Simulation summary

| Formula | Space group | Case | Method | Remark | Result | lab value |
|---|---|---|---|---|---|---|
| ordered Al0.5In0.5GaO3 | R3 | - | DFT (PBEsol) | doubtful | hole effective mass m_h* harmonically averaged over directions 1.458 m_0 | - |
| ZnGeO2 | P4/nmm | - | DFT-LDA | - | hole effective mass m_h* harmonically averaged over directions 0.890 m_0 | - |
| LaScHf2O7 | C2 | on the lattice of YScHf2O7 | DFT (PBEsol) | - | mean nearest-neighbour distance 1.995 Å; average La-site bond length (6 nearest neighbors) 2.370 Å | - |
| Sr2ZrPbO6 | I4/m | - | SevenNet-0 (machine-learned potential) | - | average volume per atom 15 Å³ per atom | - |
| wurtzite GaN | - | +1.2% (0001) biaxial strain | r2SCAN meta-GGA | - | calculated E_g^dir 2.168 eV | unstrained GaN (2H, P63mc): band gap = 3.4 eV |
| Mg5ZnSe6 | P4/mmm | - | PBE+U+D3(BJ) | without LO-TO splitting | highest phonon wavenumber at q = 0 (without LO–TO splitting) 279 cm-1 | - |
| ordered W0.75Mo0.25Si2 | P2/m | ε_[001] = +2.4%, uniaxial | DFT (PBEsol) | - | lattice parameter a 4.500 Å; unit-cell parameter b 4.515 Å; unit-cell parameter c 8.024 Å; crystallographic density D_x 8.884 g/cm3; mean nearest-neighbour distance 2.592 Å; shortest W–neighbor distance in the first coordination shell 2.602 Å | - |
| Ge2SbAsSe5 | P3m1 | - | rev-vdW-DF2 | - | crystallographic density D_x 5.686 g/cm3; mean nearest-neighbour distance 2.770 Å; lattice parameter a 3.954 Å; unit-cell parameter c 15.89 Å; mean first-shell distance ⟨R⟩ for the Se site 2.821 Å | - |
| rhombohedral Sb | R-3m | +1.2% (0001) biaxial strain | DFT (PBEsol) | - | energy relative to the unstrained structure 2.580 meV per atom; average in-plane stress (σ_xx + σ_yy)/2 (tensile > 0) 1.150 GPa | - |
| CdHgBeTe3 | P3m1 | [1-100] axis strained by +1.5%, remaining dimensions unchanged | TPSS | - | calculated E_g^dir 0.495 eV | - |
| As2SeS2 | - | 2D sheet, under an in-plane biaxial strain of +2% | BLYP | - | effective mass of electrons 1.42 m_0 | - |
| NdIr3B2 | P6/mmm | - | DFT (PBEsol) | - | average DOS within approximately ±0.2 eV of the Fermi level 1.335 states/eV per atom; spin polarization near E_F 88.06 %; largest atomic spin magnetic moment 3.102 Bohr magnetons | - |
| TiWC2 | Pmm2 | - | DFT (PBEsol) | without LO-TO splitting | highest phonon wavenumber at q = 0 (without LO–TO splitting) 639 cm-1 | - |
| Li6SiCrO8 | Pm | - | DFT (PBE) | doubtful | E_form -2.3 eV/atom | - |
| Pb2HfZrO6 | P4mm | -1% biaxial strain in the (100) plane | DFT (PBE) | - | effective mass of electrons 0.31 m_0 | - |
| BeZn4Te5 | I-4m2 | - | vdW-DF-cx | - | effective mass of electrons 0.10 m_0 | - |
| Ti5VC6 | C2/m | - | DFT-LDA | doubtful: it includes the strain energy of another functional's geometry | E_form -0.9 eV/atom | - |
| HfSiS | P4/nmm | at 6 GPa | DFT (PBEsol) | without LO-TO splitting | highest phonon wavenumber at q = 0 (without LO–TO splitting) 404 cm-1 | - |
| ScAlGaN3 | P3m1 | - | HSE06 hybrid DFT | - | calculated E_g^dir 3.237 eV | - |
| wurtzite BeO | P63mc | +0.5% biaxial strain in the (0001) plane | Tersoff (force field) | - | average volume per atom 7 Å³ per atom | unstrained BeO (P63mc): volume = 6.90 Å³/atom (diffraction) |
| NiAg | P63/mmc | - | DFT (PBEsol) | - | average volume per atom 14 Å³ per atom | - |
| rubidium-intercalated graphite (RbC8) | - | - | DFT (PBE) | - | crystallographic density D_x 2.441 g/cm3; mean nearest-neighbour distance 1.634 Å; lattice parameter a 4.974 Å; unit-cell parameter b 8.615 Å; unit-cell parameter c 23.06 Å; average Rb-site bond length (12 nearest neighbors) 3.227 Å | a = 4.926, b = 8.532, c = 22.471 Å (X-ray diffraction, on the paper's own axes) |
| Sr2CeWS6 | P4/mmm | at 4 GPa | DFT (PBE) | doubtful | total magnetic moment per atom 0.0 Bohr magnetons per atom | - |
| Ge2BiSbTe5 | P1 | 67% unlike-species pairs, P1 ordering | rVV10 | doubtful: it includes the strain energy of another functional's geometry | E_form -0.1 eV/atom | - |